## Si1 Ta1 Zr1 (space group No. 139), shear strain of +1.5% between the [001] and [100] directions
r²SCAN results
mean distance to the nearest neighbour: 2.745 Å
shortest distance from Si to its first shell of neighbours: 2.723 Å
longest distance from Si to its first shell of neighbours: 2.806 Å

## Ga1 In3 S3 Te1 (space group No. 6), ε_biax = +1.5% in the (001) plane
r²SCAN results
remark: without LO-TO splitting
top optical phonon: 337 cm-1

## Rh2PtCu2Al3 (space group Cmm2)
PBEsol results
remark: without LO-TO splitting
top optical phonon: 396 cm-1

## carborundum (SiC) (space group No. 65)
GFN1-xTB (tight binding) results
volume: 15.3 Å³/atom
experiment: SiC (R3m): volume 10.33 Å³/atom (diffraction)

## ordered MgBr₀.₅I₁.₅ (space group No. 6), uniaxial strain ∥ [010]: -1.5%
DD-r2SCANH results
calculated band gap: 5.67 eV

## Ba2CdB2O6 (space group C2/m)
r2SCAN+D3(BJ)-ATM results
static permittivity: 11.6

## ordered Ge₀.₈₇₅Si₀.₁₂₅ (space group No. 8), shear strain of +2.25% between the [100] and [010] directions
HSE06 results
calculated band gap: 0.74 eV

## alpha-V2O5 (space group Pmmn), -1.5% biaxial strain in the (100) plane
PBEsol results
lowest optical phonon at the zone centre (negative if imaginary): 58.89 cm⁻¹
mean electronic relative permittivity: 5.594
long-wavelength refractive index (mean over directions): 2.365
experiment: unstrained V2O5 (Pmmn): electronic permittivity 4, refractive index 2.42

## Ca2 Ni2 Rh1 (space group No. 71)
PET-OMat-S (machine-learned potential) results
remark: without LO-TO splitting
top optical phonon: 236 cm-1

## ilmenite-type nickel titanium oxide, uniaxial strain ∥ [11̄00]: +1.5%
HSE06 results
remark: not the ground state
volume: 10.1 Å³/atom
experiment: unstrained NiTiO3 (R-3): volume 10.08 Å³/atom (diffraction)

## Ta2WReP4 (space group P-6m2)
PBEsol results
lowest optical phonon at the zone centre (negative if imaginary): 98.36 cm⁻¹
resistivity from phonons at 300 K (in the basal plane): 22.66 μΩ cm
resistivity from phonons at 300 K (along c): 29.40 μΩ cm
electron-phonon coupling constant λ: 0.328
electrons' mean free path at 300 K: 6.839 nm

## RbAu2PS4 (space group I222)
HISS+SOC results
calculated smallest direct gap: 3.106 eV
hole mass (harmonic mean over directions): 0.685 m_e
shear modulus (Hill average): 7.32 GPa
Young's modulus (Hill average): 19.13 GPa
Poisson's ratio (Hill average): 0.307
longitudinal speed of sound in a polycrystal: 2.307 km/s

## TiV3C2 (space group P3m1)
mBEEF results
volume: 11.1 Å³/atom

## Pb3 S1 Se2 Te1 Zn1 (space group No. 38)
LDA results
remark: doubtful: it relaxed to a cell whose proportions differ from the given one's by over 8%
energy of mixing from Pb3ZnSTe3 and Pb3ZnSSe3 in the Amm2 structure: 28.88 meV/atom

## Hg2 Mg4 S3 Se3 (space group No. 156)
SOGGA results
volume: 25.0 Å³/atom

## Ag2 Cu1 Zr1 (space group No. 139)
HSE06 results
calculated band gap: 0.00 eV

## Al1 Cu2 Ti1 (space group No. 225), ε_biax = -1.6% in the (001) plane
HISS results
density of states within about 0.2 eV of the Fermi level: 0.316 states/eV per atom
mean Fermi velocity: 6.730 10⁵ m/s
energy relative to the unstrained cell: 3.134 meV/atom
mean in-plane stress, positive in tension: -2.291 GPa

## In1 Sc2 Te2 Y1 (space group No. 99), ε_biax = +0.8% in the (001) plane
PET-OMat-S (machine-learned potential) results
energy relative to the unstrained cell: 1.111 meV/atom
mean in-plane stress, positive in tension: 0.792 GPa

## BaMg2AuZn (space group I4mm)
PET-MAD-S 1.6 (machine-learned potential) results
shear modulus (Hill average): 15.46 GPa
Young's modulus (Hill average): 41.14 GPa
elastic constant C11: 53.09 GPa
elastic constant C12: 32.70 GPa
elastic constant C13: 34.78 GPa
elastic constant C33: 53.37 GPa

## Al1 Au1 Hf1 (space group No. 38)
HSE06 results
calculated band gap: 0.00 eV

## Cu1 Pt2 (space group No. 15), in the Al₂Cu lattice
rev-vdW-DF2 results
density of states within about 0.2 eV of the Fermi level: 1.246 states/eV per atom

## NiAs-type barium monoxide (space group No. 194), ε_biax = -2% in the (101̄0) plane
PET-OMAD-S+D3(BJ) (machine-learned potential) results
remark: without LO-TO splitting
top optical phonon: 440 cm-1
experiment: unstrained BaO (Fm-3m): highest zone-centre phonon 146 cm⁻¹ (infrared TO mode)

## O1-nickel(IV) oxide (space group No. 164)
HSE06+D3(BJ) results
calculated smallest direct gap: 2.579 eV

## Be1 S3 Zn2 (space group No. 44), P = 9 GPa
r²SCAN results
lattice constant a: 3.559 Å
lattice constant b: 10.72 Å
lattice constant c: 5.096 Å
density: 4.030 g/cm³
mean distance to the nearest neighbour: 2.122 Å
shortest distance from Be to its first shell of neighbours: 2.043 Å